First-principles data

cubic BaZrO3 in Pm-3m, started as R3m | MACE-MPA-0 (machine-learned potential) | volume 15.4 Å³ per atom [observed: volume = 14.73 Å³/atom (diffraction)]
ordered Ga0.5Al0.5Sb in P3m1, no. 156, ε_biax = +1% in the (11-20) plane | B3LYP | calculated smallest direct gap 1.120 eV
ordered Sc0.5Al0.5N in P3m1, no. 156 | HSE06 | calculated smallest direct gap 4.494 eV
rutile-type VF2 | MACE-MPA-0 (machine-learned potential) | volume 13.0 Å³ per atom [observed: volume = 12.44 Å³/atom (diffraction)]
CuO in Cmce | r2SCAN+rVV10 | density of states within about 0.4 eV of the Fermi level 0.681 states/eV per atom
SbTe in Fm-3m | LAK | calculated band gap 0.00 eV
InTe in P63/mmc, no. 194 | HSE06 | calculated smallest direct gap 0.957 eV [observed: InTe (P63/mmc): band gap = 1.8 eV (film, 2 layers, scanning tunnelling spectroscopy)]
Sc2InN3 in P-3m1, no. 164, ε_biax = -1% in the (10-10) plane | PBEsol (remark: doubtful) | mean electron mass 0.51 electron masses
In3GaSe3S in P3m1 | r2SCAN+D3(BJ) | calculated band gap 0.87 eV
Ti4CN3 in C2/m, no. 12, ε_biax = +2.4% in the (001) plane | r²SCAN | density of states within about 0.2 eV of the Fermi level 0.361 states/eV per atom
Ca2Pb3Sn3 in P-4m2, no. 115, ε_biax = -1.5% in the (001) plane | PET-OMAD-S (machine-learned potential) | energy relative to the unstrained cell 1.786 meV/atom | mean in-plane stress, positive in tension -0.754 GPa
BaPbO2 in Pma2, no. 28, ε_[100] = +1%, uniaxial | HSE06@PBE | calculated smallest direct gap 2.495 eV
BiSbTe3, 2D slab | WC | calculated band gap 0.74 eV
rock-salt ZrC, ε_biax = +0.8% in the (110) plane | r²SCAN | volume 13.2 Å³ per atom [observed: unstrained ZrC (Fm-3m): volume = 12.98 Å³/atom (298 K, diffraction)]
Y2ScInN4 in R3m | SevenNet-0+D3(BJ) (machine-learned potential) (remark: without LO-TO splitting) | top optical phonon 547 cm⁻¹
PbRuO3 in R3m, no. 160 | WC (remark: not the ground state) | volume 12.4 Å³ per atom